First-principles data

r²SCAN+D3(BJ) gives monoclinic C10H16N4O4 (P21/c) (at p = 1 GPa) a volume of 8.7 Å3/atom. In the lab, C10H16N4O4 (P21/c) at ambient pressure shows a volume of 9.65 Å³/atom (diffraction).
MS1 predicts that tetragonal V4AlSn (I422) has a volume of 15.6 Å3/atom.
r2SCAN gives cubic KLaHfTiO6 (F-43m) a volume of 12.8 Å3/atom.
PET-OMat-S (machine-learned potential) gives trigonal Co2Pb3 (P-3m1) a volume of 21.4 Å3/atom.
SOGGA gives trigonal Si5Ge6C (P3m1) a volume of 19.6 Å3/atom.
r2SCAN gives cubic Ca8Co (Fm-3m) a volume of 38.4 Å3/atom.
r²SCAN+rVV10 gives hexagonal Zr6FeBi2 (P-62m) a volume of 21.9 Å3/atom.
r²SCAN+rVV10 predicts that monoclinic FeBi2F8 (C2/m) has a volume of 14.3 Å3/atom.